Computed values

At the AMSET without the carriers' screening of phonons (r2SCAN's bands fitted to HSE06's, with spin-orbit coupling) level, YPtSb (F-43m) (temperature: 300, bands: hse06, carriers: holes, doping: 19) shows a p-type carrier mobility at 300 K computed with AMSET of 1617 cm² V⁻¹ s⁻¹, a second-best-axis μ_p at 300 K computed with AMSET of 1617 cm² V⁻¹ s⁻¹, a relative contribution of polar optical phonons to hole scattering in the pure crystal at 300 K of 85 %, a polar optical phonon scattering rate of holes in the pure crystal at 300 K of 4.4 per ps, a μ_h (p = 10¹⁹ cm⁻³, 300 K, AMSET) of 610 cm² V⁻¹ s⁻¹ and an AMSET-predicted p-type electrical conductivity at a carrier density of 10¹⁹ cm⁻³ and T = 300 K of 978 S/cm. As measured, YPtSb (F-43m) has a hole mobility of 164 cm²/(V s) (polycrystal, 92.4% dense, 1.8e+19 carriers per cm³, 300 K, Hall mobility, van der Pauw Hall effect).
At the AMSET in r2SCAN with spin-orbit coupling level, the rubidium gold bromide Rb4Au3Br (Im-3m, no. 229) (temperature: 300, carriers: holes, doping: 19) shows a p-type carrier mobility at 300 K computed with AMSET of 33 cm² V⁻¹ s⁻¹, a S (AMSET, p = 10¹⁹ cm⁻³, T = 300 K) of 150 μV/K and a maximum p-type power factor at 300 K from AMSET of 3.3 μW/(cm K²).
At the AMSET in r2SCAN level, SiP (I4/m, no. 87) (temperature: 300, carriers: holes, doping: 19) shows a p-type carrier mobility at 300 K computed with AMSET of 370 cm² V⁻¹ s⁻¹, a S (AMSET, p = 10¹⁹ cm⁻³, T = 300 K) of 290 μV/K and a maximum p-type power factor at 300 K from AMSET of 17.5 μW/(cm K²).
At the AMSET without the carriers' screening of phonons (r2SCAN's bands fitted to HSE06's, with spin-orbit coupling) level, NaBiTeSe (R3m, no. 160) (temperature: 300, bands: hse06, carriers: holes, doping: 19) shows a p-type carrier mobility at 300 K computed with AMSET of 8 cm² V⁻¹ s⁻¹, a second-best-axis μ_p at 300 K computed with AMSET of 10 cm² V⁻¹ s⁻¹, a relative contribution of polar optical phonons to hole scattering in the pure crystal at 300 K of 95 %, a polar optical phonon scattering rate of holes in the pure crystal at 300 K of 183.7 per ps, a μ_h (p = 10¹⁹ cm⁻³, 300 K, AMSET) of 8 cm² V⁻¹ s⁻¹ and an AMSET-predicted p-type electrical conductivity at a carrier density of 10¹⁹ cm⁻³ and T = 300 K of 13 S/cm.
At the AMSET without the carriers' screening of phonons (r2SCAN's bands fitted to HSE06's, with spin-orbit coupling) level, half-Heusler YNiBi (temperature: 300, bands: hse06, carriers: holes, doping: 19) shows a p-type carrier mobility at 300 K computed with AMSET of 732 cm² V⁻¹ s⁻¹, a second-best-axis μ_p at 300 K computed with AMSET of 732 cm² V⁻¹ s⁻¹, a relative contribution of polar optical phonons to hole scattering in the pure crystal at 300 K of 92 %, a polar optical phonon scattering rate of holes in the pure crystal at 300 K of 7.2 per ps, a μ_h (p = 10¹⁹ cm⁻³, 300 K, AMSET) of 385 cm² V⁻¹ s⁻¹ and an AMSET-predicted p-type electrical conductivity at a carrier density of 10¹⁹ cm⁻³ and T = 300 K of 624 S/cm. Experiment gives it a hole mobility of 254.8 cm²/(V s) (polycrystal, 2.6e+19 carriers per cm³, 300 K, Hall mobility).
According to AMSET (r2SCAN's bands fitted to HSE06's, with spin-orbit coupling), Li4BaSe3 (R-3m) (temperature: 300, bands: hse06, carriers: holes, doping: 19) has a p-type carrier mobility at 300 K computed with AMSET of 12 cm² V⁻¹ s⁻¹, a second-best-axis μ_p at 300 K computed with AMSET of 14 cm² V⁻¹ s⁻¹, a relative contribution of polar optical phonons to hole scattering in the pure crystal at 300 K of 97 %, a polar optical phonon scattering rate of holes in the pure crystal at 300 K of 153.8 per ps, a μ_h (p = 10¹⁹ cm⁻³, 300 K, AMSET) of 18 cm² V⁻¹ s⁻¹ and an AMSET-predicted p-type electrical conductivity at a carrier density of 10¹⁹ cm⁻³ and T = 300 K of 30 S/cm.
At the AMSET without the carriers' screening of phonons (r2SCAN's bands fitted to HSE06's, with spin-orbit coupling) level, MgAs4 (P41212) (temperature: 300, bands: hse06, carriers: holes, doping: 19) shows a p-type carrier mobility at 300 K computed with AMSET of 30 cm² V⁻¹ s⁻¹, a second-best-axis μ_p at 300 K computed with AMSET of 26 cm² V⁻¹ s⁻¹, a relative contribution of polar optical phonons to hole scattering in the pure crystal at 300 K of 97 %, a polar optical phonon scattering rate of holes in the pure crystal at 300 K of 41.4 per ps, a μ_h (p = 10¹⁹ cm⁻³, 300 K, AMSET) of 20 cm² V⁻¹ s⁻¹ and an AMSET-predicted p-type electrical conductivity at a carrier density of 10¹⁹ cm⁻³ and T = 300 K of 31 S/cm.
At the AMSET without the carriers' screening of phonons (r2SCAN's bands fitted to HSE06's, with spin-orbit coupling) level, Li3Zr3TiNi4In3Pb (Cm, no. 8) (temperature: 300, bands: hse06, carriers: holes, doping: 19) shows a p-type carrier mobility at 300 K computed with AMSET of 104 cm² V⁻¹ s⁻¹, a second-best-axis μ_p at 300 K computed with AMSET of 86 cm² V⁻¹ s⁻¹, a relative contribution of polar optical phonons to hole scattering in the pure crystal at 300 K of 89 %, a polar optical phonon scattering rate of holes in the pure crystal at 300 K of 18.6 per ps, a μ_h (p = 10¹⁹ cm⁻³, 300 K, AMSET) of 73 cm² V⁻¹ s⁻¹ and an AMSET-predicted p-type electrical conductivity at a carrier density of 10¹⁹ cm⁻³ and T = 300 K of 117 S/cm.
According to AMSET (r2SCAN's bands fitted to HSE06's, with spin-orbit coupling), the indium gallium aluminum nitride InGa12AlN14 (R3, no. 146) has a p-type carrier mobility at 300 K computed with AMSET of 115 cm² V⁻¹ s⁻¹, a S (AMSET, p = 10¹⁹ cm⁻³, T = 300 K) of 416 μV/K, a second-best-axis μ_p at 300 K computed with AMSET of 122 cm² V⁻¹ s⁻¹, a polar optical phonon scattering rate of holes in the pure crystal at 300 K of 10.8 per ps, a relative contribution of polar optical phonons to hole scattering in the pure crystal at 300 K of 69 % and a thermoelectric power factor (PF) anisotropy ratio, best/worst axis, with hole doping optimized for the best axis (AMSET, T = 300 K) of 1.0.
According to AMSET without the carriers' screening of phonons (r2SCAN's bands fitted to HSE06's, with spin-orbit coupling), KTl3Cu4O4 (Cm) (temperature: 300, bands: hse06, carriers: holes, doping: 19) has a p-type carrier mobility at 300 K computed with AMSET of 6 cm² V⁻¹ s⁻¹, a second-best-axis μ_p at 300 K computed with AMSET of 7 cm² V⁻¹ s⁻¹, a relative contribution of polar optical phonons to hole scattering in the pure crystal at 300 K of 96 %, a polar optical phonon scattering rate of holes in the pure crystal at 300 K of 210.2 per ps, a μ_h (p = 10¹⁹ cm⁻³, 300 K, AMSET) of 5 cm² V⁻¹ s⁻¹ and an AMSET-predicted p-type electrical conductivity at a carrier density of 10¹⁹ cm⁻³ and T = 300 K of 8 S/cm.
According to AMSET, without screening, in r2SCAN with spin-orbit coupling, the Na-Ca-Hg-Bi compound NaCaHgBi (F-43m, no. 216) (temperature: 300, carriers: holes, doping: 19) has a p-type carrier mobility at 300 K computed with AMSET of 639 cm² V⁻¹ s⁻¹ and a S (AMSET, p = 10¹⁹ cm⁻³, T = 300 K) of 253 μV/K.
At the AMSET in r2SCAN with spin-orbit coupling level, MgHfN2 (R-3m) (temperature: 300, carriers: holes, doping: 19) shows a p-type carrier mobility at 300 K computed with AMSET of 96 cm² V⁻¹ s⁻¹ and a S (AMSET, p = 10¹⁹ cm⁻³, T = 300 K) of 275 μV/K.
At the AMSET without the carriers' screening of phonons (r2SCAN's bands fitted to HSE06's, with spin-orbit coupling) level, FeInGa2 (P21/c) (temperature: 300, bands: hse06, carriers: holes, doping: 19) shows a p-type carrier mobility at 300 K computed with AMSET of 114 cm² V⁻¹ s⁻¹, a second-best-axis μ_p at 300 K computed with AMSET of 97 cm² V⁻¹ s⁻¹, a relative contribution of polar optical phonons to hole scattering in the pure crystal at 300 K of 98 %, a polar optical phonon scattering rate of holes in the pure crystal at 300 K of 19.1 per ps, a μ_h (p = 10¹⁹ cm⁻³, 300 K, AMSET) of 83 cm² V⁻¹ s⁻¹ and an AMSET-predicted p-type electrical conductivity at a carrier density of 10¹⁹ cm⁻³ and T = 300 K of 133 S/cm.
At the AMSET without the carriers' screening of phonons (r2SCAN's bands fitted to HSE06's, with spin-orbit coupling) level, the calcium tin telluride CaSnTe2 (P4/nmm, no. 129) (temperature: 300, bands: hse06, carriers: holes, doping: 19) shows a p-type carrier mobility at 300 K computed with AMSET of 322 cm² V⁻¹ s⁻¹, a second-best-axis μ_p at 300 K computed with AMSET of 481 cm² V⁻¹ s⁻¹, a relative contribution of polar optical phonons to hole scattering in the pure crystal at 300 K of 97 %, a polar optical phonon scattering rate of holes in the pure crystal at 300 K of 53.3 per ps, a μ_h (p = 10¹⁹ cm⁻³, 300 K, AMSET) of 307 cm² V⁻¹ s⁻¹ and an AMSET-predicted p-type electrical conductivity at a carrier density of 10¹⁹ cm⁻³ and T = 300 K of 491 S/cm.